Computed values

Crystal & Symmetry & Functional & Volume [Å³ per atom] & observed \\
\hline
Ga2TeSe2 & P1, No. 1 & PET-OMat-S+D3(BJ) (machine-learned potential) & 27 & Ga2TeSe2 (I41md): volume = 28.26 Å³/atom (diffraction) \\
Ba2InTe4 & P21/m, No. 11 & GGA-PBEsol & 37 & - \\
Cd4Hg2Se5Te & Cm & HSE06 hybrid DFT & 30 & - \\
Cd4ZnSe5 & R3m & GGA-PBEsol & 27 & - \\
Mg2HfGa5 & I4/mmm, No. 139 & GGA-PBEsol & 17 & - \\
La2Cr4Si3GeC2 & I4mm & GGA-PBEsol & 14 & - \\
CdHgZn2Te3Se & Pm & Stillinger-Weber (force field) & 29 & - \\
ZnHfN2 & Fdd2 & HSE06 hybrid DFT & 14 & - \\
Sc3BiSbTe & C2 & MACE-MPA-0 (machine-learned potential) & 26 & - \\
Na2PtSe2 & Cmc21, No. 36 & r2SCAN meta-GGA & 23 & - \\
CaO4Cl2 & Ccce & PET-MAD-S 1.6+D3(BJ) (machine-learned potential) & 14 & volume = 14.84 Å³/atom (293 K, diffraction) \\
GaAl2B2N5 & Imm2 & GGA-PBEsol & 9 & - \\
Fe5Ir & P4/mmm & GGA-PBEsol & 11 & - \\
ordered K0.75Rb0.25Cl2F & I4/mmm, No. 139 & GGA-PBEsol & 25 & - \\
Hf3IrAl3Si2 & P-62m, No. 189 & GGA-PBEsol & 16 & - \\
Au4In5Sn3 & I-42m, No. 121 & MACE-MPA-0 (machine-learned potential) & 25 & - \\
RhAs & Pnma & r2SCAN meta-GGA & 16 & volume = 15.09 Å³/atom (diffraction) \\
AuCu4Mg4 & I4/mmm, No. 139 & SevenNet-l3i5 (machine-learned potential) & 16 & - \\
Pb2Sn2MgCdSe6 & C2 & PET-OMat-S (machine-learned potential) & 27 & - \\
Ti2GeWC4 & Cm, No. 8 & GGA-PBEsol & 13 & - \\
Co3Cu4 & Imm2, No. 44 & GGA-PBEsol & 11 & - \\
ordered Cd0.8Mg0.2S0.6Se0.4 & Cm, No. 8 & GGA-PBEsol & 26 & - \\
BaIr4Si4 & I4/m, No. 87 & r2SCAN meta-GGA & 18 & - \\
HfTa4C3N & Cm, No. 8 & PET-OMAD-S (machine-learned potential) & 12 & - \\
Cd5HgS3TeSe2 & Cm, No. 8 & PET-OMAD-S (machine-learned potential) & 27 & - \\
CaNb2Ir2 & I4/mmm, No. 139 & PET-OMAD-S (machine-learned potential) & 20 & - \\
SrNi4In2 & I4/mcm, No. 140 & GGA-PBEsol & 17 & - \\
FePt2Ni & C2/m, No. 12 & MACE-MPA-0 (machine-learned potential) & 14 & - \\
Sn4Cd2Te3S3 & Amm2 & HISS & 27 & - \\
Hf6Ga2N & P-3m1, No. 164 & r2SCAN meta-GGA & 18 & - \\
K2CuSb & Cmcm, No. 63 & GGA-PBEsol & 32 & - \\
Cu2BSe3 & Cmc21, No. 36 & r2SCAN meta-GGA & 18 & - \\